CaCl2·4H2O (P-1): theory against experiment

Volume: calculated: r²SCAN+rVV10 10.34 Å³/atom | lab: 11.03 Å³/atom (diffraction)
Formation energy: calculated: r²SCAN+rVV10 -1.446 eV/atom | lab: -480.2 kcal/mol for CaCl2(H2O)4, or -1.388 eV/atom (formation enthalpy, single crystal, 298 K)
Density: calculated: r²SCAN+rVV10 1.96 g/cm³ | lab: 1.83 g/cm³ (triclinic)